| Compound | Space group | Case | Method | Remark | ω_max(Γ) [cm⁻¹] | experiment |
|---|---|---|---|---|---|---|
| rutile MnF2 | P42/mnm | +1.2% biaxial strain in the (001) plane | PW91 | not the ground state; without LO-TO splitting | 460 | unstrained MnF2 (P42/mnm): highest zone-centre phonon 476 cm⁻¹ (polarized Raman scattering at room temperature) |
| orthorhombic lanthanum scandate | - | uniaxially strained by +4.5% along [100] | PBEsol | without LO-TO splitting | 640 | - |
| Ga2PAs | P-4m2 | on the lattice of In2PAs | GFN1-xTB (tight binding) | without LO-TO splitting | 229 | - |
| rocksalt niobium carbide | - | biaxially strained by -1.6% in the (001) plane | LDA | without LO-TO splitting | 605 | unstrained NbC (Fm-3m): zone-centre TO phonon 17 THz, or 567 cm⁻¹ (zone-centre optical mode, TO and LO not distinguished) |
| RuCoAl2 | #225 | uniaxially strained by -1.6% along [111] | PBE | without LO-TO splitting | 360 | - |
| MnFe | #123 | - | PBEsol | doubtful; without LO-TO splitting | 170 | - |
| HfI4 | P2/c | - | rev-vdW-DF2 | without LO-TO splitting | 193 | - |
| CdHgTe2 | #156 | external pressure of 1 GPa | Stillinger-Weber (force field) | without LO-TO splitting | 202 | - |
| Zr3Ag | #221 | biaxially strained by -0.5% in the (001) plane | AM05 | without LO-TO splitting | 203 | - |
| NaReS4 | #141 | - | SevenNet-0 (machine-learned potential) | doubtful: it relaxed to a cell whose proportions differ from the given one's by over 8%; without LO-TO splitting | 497 | - |
| Hg6S4SeTe | #156 | - | PBEsol | without LO-TO splitting | 271 | - |
| HgZn3S3Se | P3m1 | - | PBE | without LO-TO splitting | 315 | - |
| NiPdSi | F-43m | on the lattice of PtPdSi | PET-OMat-S (machine-learned potential) | without LO-TO splitting | 274 | - |
| CdI2-type vanadium ditelluride | - | - | PBE+D3(BJ) | without LO-TO splitting | 291 | - |
| GaAlBAs3 | P3m1 | - | LDA | without LO-TO splitting | 637 | - |
| InGaSb2 | #156 | external pressure of 1 GPa | PBE | without LO-TO splitting | 200 | - |
| rutile (titanium dioxide) | - | - | PBEsol | without LO-TO splitting | 795 | highest zone-centre phonon 826 cm⁻¹ (rutile, Raman-active B2g mode) |
| alpha-zirconium | - | uniaxially strained by +1% along [0001] | PBE | without LO-TO splitting | 143 | - |
| GeSb2Te4 | R3m | - | r²SCAN+rVV10 | without LO-TO splitting | 183 | GeSb2Te4 (alloy, R-3m): highest zone-centre phonon 172.5 cm⁻¹ (film, Raman scattering at 633 nm) |
| AlB2-type yttrium diboride | #191 | uniaxially strained by -3% along [11-20] | r2SCAN | without LO-TO splitting | 676 | - |
| GaAl4P4As | #160 | external pressure of 6 GPa | r2SCAN | without LO-TO splitting | 508 | - |
| Na3AgS2 | Ibam | +0.5% biaxial strain in the (001) plane | PBEsol | without LO-TO splitting | 318 | - |
| YSc | P-6m2 | -2.4% biaxial strain in the (0001) plane | PBE | without LO-TO splitting | 177 | - |
| Hg8S7Se | #156 | - | PET-OMAD-S (machine-learned potential) | without LO-TO splitting | 282 | - |
| CaCdZnSe3 | P3m1 | - | MACE-MPA-0 (machine-learned potential) | without LO-TO splitting | 233 | - |
| ScBN2 | #187 | - | rev-vdW-DF2 | without LO-TO splitting | 911 | - |
| La3YAl4O12 | #229 | - | PET-OMat-S (machine-learned potential) | without LO-TO splitting | 738 | - |
| Si3Ge2Sn | #156 | +3.6% equibiaxial strain in (0001), other strain components zero | PBEsol | without LO-TO splitting | 396 | - |
| TiNb3Co8 | #115 | - | PET-OMat-S (machine-learned potential) | without LO-TO splitting | 357 | - |
| InAl2N3 | #156 | fixed GaAl2N3 cell | r2SCAN | without LO-TO splitting | 928 | - |
| cubic strontium disilicide | - | biaxially strained by +2.25% in the (001) plane | SevenNet-0 (machine-learned potential) | without LO-TO splitting | 328 | - |
| In3Li5O4 | #12 | - | MACE-MPA-0 (machine-learned potential) | doubtful: it relaxed to a cell whose proportions differ from the given one's by over 8%; without LO-TO splitting | 651 | - |